First-principles data

ordered HgS$_{0.5}$Te$_{0.5}$ (P3m1) by r2SCANh (remark: doubtful: the k-mesh, or the interpolation on it, may be too coarse) => calculated smallest direct gap 0.273 eV
Ge1 Sb2 Se4, two-dimensional (2D) nanosheet by rev-vdW-DF2 (remark: doubtful: the gap is so narrow that the bands may be crossed or inverted) => calculated smallest direct gap 0.394 eV
2H-GaP by DFT-PBE => calculated smallest direct gap 1.286 eV; vs experiment: GaP (wurtzite, P63mc): band gap 2.13 eV (nanostructure, 4 K)
Bi1 Ca2 O6 Ta1 (I4/m) by HSE06@PBE => calculated smallest direct gap 3.744 eV
Al3 As2 In1 P2 (Pmm2), -1.6% strain applied along the [100] axis by HSE06@PBE => calculated smallest direct gap 1.938 eV
O5 Ta1 V1 (P2$_{1}$/m), (010) plane strained biaxially by -3% by LAK => calculated smallest direct gap 1.986 eV
Ge6 N8 Sr1 (Imm2) by DFT-r2SCAN => calculated smallest direct gap 3.706 eV
HfZrGe2O8 (I-4), +1.6% biaxial strain in the (001) plane, other dimensions held by HSE06@PBE => calculated smallest direct gap 5.610 eV
As1 Ga6 Sb5 (Cm) by DFT-r2SCAN (remark: doubtful: the gap is so narrow that the bands may be crossed or inverted) => calculated smallest direct gap 0.133 eV
N2 Si1 Zn1 (P3m1), (0001) plane strained biaxially by +0.75% by GW (G0W0@PBE) => calculated smallest direct gap 1.455 eV
In1 N3 Sc1 Y1 (I4mm), (100) plane strained biaxially by -2% by DFT-PBE => calculated smallest direct gap 0.576 eV
ordered Si$_{0.5}$Ge$_{0.5}$ (R$\bar{3}$m), (0001) plane strained biaxially by -0.5% by PBE0@PBE => calculated smallest direct gap 2.205 eV
Al1 Cu2 Ga1 O4 (P$\bar{3}$m1) by GW (G0W0@PBE) => calculated smallest direct gap 3.045 eV
Hg2 Pb1 Te4 Zn1 (Pmm2) by DFT-HSE06 => calculated smallest direct gap 1.255 eV
defect chalcopyrite HgGa$_{2}$S$_{4}$, ε$_{biax}$ = +1.5% in the (001) plane, all other strains zero by DFT-PBEsol => calculated smallest direct gap 1.561 eV; vs experiment: unstrained HgGa2S4 (I-4): smallest direct gap 2.85 eV (single crystal, 300 K, approximate, onset of direct transitions, Schottky barrier photosensitivity spectrum)
Hf2 O7 S1 Si2 (Cm) by HSE06@PBE => calculated smallest direct gap 5.220 eV
O3-LiCoO2, -1% biaxial strain in the (11-20) plane by GLLB-SC => calculated smallest direct gap 2.594 eV
WMoSe4 (P-6m2), -1.5% biaxial strain in the (0001) plane by DFT-r2SCAN => calculated smallest direct gap 1.607 eV; vs experiment: unstrained WMoSe4 (alloy, P63/mmc): smallest direct gap 1.6 eV (80 K, reflectance)
antifluorite Na$_{2}$Te by AM05 => calculated smallest direct gap 2.080 eV
ordered InSe$_{0.75}$S$_{0.25}$ (P3m1) by r2SCAN+rVV10 => calculated smallest direct gap 0.918 eV
Al2 O6 Pb1 Ti1 (R32) by DFT-PBEsol => calculated smallest direct gap 1.205 eV
InGaZnO4 (R3m), +1% uniaxial strain along [11-20] by DFT-PBE => calculated smallest direct gap 1.060 eV; vs experiment: unstrained InGaZnO4 (R-3m): band gap 3.27 eV (powder, optical gap)
Cl2 N2 Si1 Sr2 (C2/m) by rVV10 => calculated smallest direct gap 2.926 eV
Cd1 H2 O4 Si1 (Pm) by DFT-PBEsol => calculated smallest direct gap 2.626 eV
In2 N6 Sc1 Y3 (Pmmm) by DFT-HSE06 => calculated smallest direct gap 1.383 eV
Al2 Ga1 N3 (Immm), (001) plane strained biaxially by +2% by HSE06@PBE => calculated smallest direct gap 3.817 eV; vs experiment: Al2 Ga1 N3 (alloy, P63mc): band gap 4.87 eV (film, optical transmittance and reflectance)
ordered In$_{0.75}$Ga$_{0.25}$Te (P3m1) by PBE0 => calculated smallest direct gap 1.458 eV
As2 O3 (P$\bar{3}$m1) by DFT-PBE => calculated smallest direct gap 1.683 eV; vs experiment: As2 O3 (monoclinic, P21/c): band gap 4.0 eV
Ni1 Pt1 Sn2 Ti2 (R3m) by DFT-PBE => calculated smallest direct gap 0.988 eV
K6 Mg1 Te4 (P6$_{3}$mc) by PBE+D3(BJ) => calculated smallest direct gap 1.923 eV
WMo2Se6 (P3m1) by GFN1-xTB (tight binding) (remark: doubtful: it relaxed to a cell whose proportions differ from the given one's by over 8%) => calculated smallest direct gap 1.242 eV
chalcopyrite CuInSe$_{2}$ (I$\bar{4}$2d) by rSCAN (remark: doubtful: the gap is so narrow that the bands may be crossed or inverted) => calculated smallest direct gap 0.038 eV; vs experiment: band gap 1.02 eV (chalcopyrite, 300 K)